Computed values

## Si6Ge5Sn (space group No. 156)
DFT-PBEsol results
calculated energy gap: 0.00 eV

## TaNbP2 (space group P-6m2), +2.25% biaxial strain in the (0001) plane
revPBE results
calculated energy gap: 0.00 eV

## hexagonal lanthanum chloride, at 8 GPa
PBE0@PBE results
calculated energy gap: 7.35 eV
measured: LaCl3 (P63/m) at ambient pressure: optical gap 6.53 eV (10 K, luminescence excitation spectrum)

## AlGa3N4 (space group No. 156)
PBE+D4 results
calculated energy gap: 2.32 eV
measured: AlGa3N4 (alloy, P63mc): band gap 3.95 eV (film, 106 nm, 300 K, spectroscopic ellipsometry)

## Ta2Te3Se (space group P3m1)
optB88-vdW results
calculated energy gap: 0.00 eV

## AgLi2F3 (space group No. 164)
PBE0@PBE results
calculated energy gap: 4.63 eV

## MoNbHf2N4 (space group No. 156), -1.6% biaxial strain in the (0001) plane
DFT-PBE results
calculated energy gap: 0.00 eV

## HfGe4SiN8 (space group No. 12)
DFT-HSE06 results
calculated energy gap: 2.17 eV

## Sc2AlGaO6 (space group R3)
GW (G₀W₀@PBE) results
calculated energy gap: 6.30 eV

## rock-salt vanadium monoxide (space group No. 225), +3% biaxial strain in the (110) plane
DFT-PBEsol results
calculated energy gap: 0.00 eV

## Mo4Se5Te3 (space group P3m1), +3.6% biaxial strain in the (0001) plane, other dimensions held
PBE+D3(BJ) results
remark: doubtful: the gap is so narrow that the bands may be crossed or inverted
calculated energy gap: 0.05 eV

## InScO3 (space group R32)
DFT-PBEsol results
calculated energy gap: 2.84 eV

## Mo3WSTe7 (space group No. 6), +6.75% shear strain between [010] and [001]
LAK results
calculated energy gap: 0.00 eV

## PbGaTi6 (space group No. 187), at 8 GPa
DFT-PBEsol results
calculated energy gap: 0.00 eV

## Zn2MgO3 (space group No. 8), +2.4% biaxial strain in the (100) plane, other dimensions held
TPSS results
calculated energy gap: 1.51 eV
measured: Zn2MgO3 (alloy, P63mc): band gap 3.99 eV (film, optical transmission)

## tellurium dibromide (TeBr2) (space group No. 136), at 4 GPa
DFT-HSE06 results
calculated energy gap: 0.68 eV